Calculated properties

MACE-MPA-0 (machine-learned potential) run on ordered MoSe1.5Te0.5 (space group P-1, #2), 41% unlike-species pairs, P-1 ordering (remark: doubtful: it includes the strain energy of another functional's geometry) finished: E_f = -0.52 eV atom⁻¹
DFT (r2SCAN) run on ordered MgS0.25Se0.75 (space group Pmm2, #25) finished: calculated E_g = 3.33 eV
DFT (r2SCAN) run on TaP (space group I41md, #109), [001] axis strained uniaxially by +2% finished: unit cell dimension a = 3.304 angstrom, c = 11.64 angstrom, ρ_calc = 11.07 g/cm^3, mean nearest-neighbour distance = 2.534 angstrom, shortest Ta–neighbor distance in the first coordination shell = 2.534 angstrom, maximum first-shell Ta–neighbour separation r_max = 2.540 angstrom; vs experiment: unstrained TaP (body-centred tetragonal, non-centrosymmetric, I41md): a = 3.32, c = 11.34 Å (single crystal, 300 K, x-ray diffraction); unstrained TaP (tetragonal, I41md): density = 11.15 g/cm³ (theoretical density)
DFT (r2SCAN) run on Fe2Co5Ni5 (space group C2/m), -1% biaxial strain in the (010) plane finished: calculated E_g = 0.00 eV
DFT (LDA) run on Bi3SbTe6 (space group R3m) (remark: doubtful: it includes the strain energy of another functional's geometry) finished: E_f = -0.18 eV atom⁻¹
DFT (PBEsol) run on Ta2NbGe3C6 (space group P3m1, #156) finished: E_f = 0.34 eV atom⁻¹
r²SCAN+SOC run on InAt (space group Fm-3m, #225) finished: cell volume per atom = 44.3 Å^3/atom
PET-MAD-S 1.6 (machine-learned potential) run on Ba2Sc2O5 (space group P4/mmm), at 20 GPa finished: K_0 = 190 GPa
r²SCAN50 run on AuNCO (space group Pm) finished: calculated E_g = 3.84 eV
DFT (PBEsol) run on L12 TiAl3 (space group Pm-3m, #221), (001) plane strained biaxially by +0.75% finished: density of states within about 0.2 eV of the Fermi energy = 0.599 states/eV per atom, Fermi-surface average of v_F = 5.155 10⁵ m/s, strain energy = 1.013 meV atom⁻¹, mean in-plane normal stress in the tension-positive convention = 1.630 GPa
HSE06+D3 run on CB4Cl6O (space group R3m, #160), at a pressure of 1 GPa finished: lowest Γ-point phonon frequency excluding acoustic modes (imaginary reported as negative) = 36.99 cm-1
DFT (PBEsol) run on TiFe2Sn (space group P4/mmm, #123) finished: elastic tensor component C44 = 117.3 GPa, Poisson's ratio (Voigt–Reuss–Hill average) = 0.266, polycrystalline longitudinal elastic wave velocity v_l = 6.348 km/s, polycrystalline transverse sound velocity = 3.586 km/s, Debye temperature from elastic constants = 500.9 K
optPBE-vdW run on MoOBr4 (space group I4, #79) finished: E_f = -1.14 eV atom⁻¹
PBEsol+DMFT run on MnFe5Pt6 (space group Cmmm, #65) (remark: not the ground state) finished: largest lasting magnetic moment of any d shell in the paramagnetic regime = 3.720 μB, instantaneous d-shell moment (maximum over sites) = 3.863 μB
r²SCAN+D3(BJ) run on C22H14N2 (space group P21/c), at 3 GPa finished: lowest Γ-point phonon frequency excluding acoustic modes (imaginary reported as negative) = 54.57 cm-1
hybrid DFT (HSE06) run on Ag3AlS4 (space group I-42m), on the lattice of Cu3AlS4 (remark: doubtful: the average over energy may be far from the value at the Fermi level itself, and can even change the other way) finished: density of states within about 0.2 eV of the Fermi energy = 0.491 states/eV per atom
hybrid DFT (HSE06) run on YGa3 (space group Pm-3m, #221) finished: calculated E_g = 0.00 eV
DFT (PBEsol) run on ordered Ge0.5Sn2.5N4 (space group F-43m, #216) finished: K_0 = 182 GPa
PBE0@PBE run on Pb2SnZr3O9 (space group P4/mmm, #123) finished: calculated E_g = 3.83 eV
PBEsol+DMFT run on atokite (Pd3Sn) finished: largest lasting magnetic moment of any d shell in the paramagnetic regime = 0.000 μB, instantaneous d-shell moment (maximum over sites) = 0.673 μB, quasiparticle mass enhancement 1/Z = 1.026
WC run on IrB2 (space group Pmmn, #59), at a pressure of 20 GPa finished: calculated E_g = 0.00 eV
PBEsol+SOC run on La2Ni3MnGe4 (space group P-4m2, #115) finished: density of states within about 0.2 eV of the Fermi energy = 0.621 states/eV per atom, maximum local spin moment = 3.126 μB, magnitude of the largest atomic orbital magnetic moment = 0.015 μB
N12-SX run on AuCuBi2O2S2 (space group P-4m2, #115), in the unit cell of AgCuBi2O2S2 finished: calculated E_g^dir = 1.323 eV, median of the energy distribution of optical transitions = 5.009 eV
DFT (r2SCAN) run on Y3InS6 (space group Cmc21, #36) finished: E_f = -2.00 eV atom⁻¹